Simulation summary

PBEsol predicts that N on the C site (N_C) (next to 4 Nb and 2 Ta) in Ta2NbC3 [I4/mmm] (substituted fraction x = 1/15) has a substitution energy of -1.11 eV.
PBE0@PBE gives La2YNbO7 [Ama2] a calculated band gap of 5.63 eV.
r²SCAN+D3(BJ) predicts that Sn2GeSe6 [C2/m] (remark: doubtful: the gap is so narrow that the bands may be inverted) has a hole mass (harmonic mean over directions) of 0.588 m_e.
PW91 predicts that a (110)-oriented Mo surface [Im-3m] (4.5 Å slab) has a work function of 4.08 eV. As measured, the (110) surface of Mo (Im-3m) has a work function of 4.95 eV ((110) face).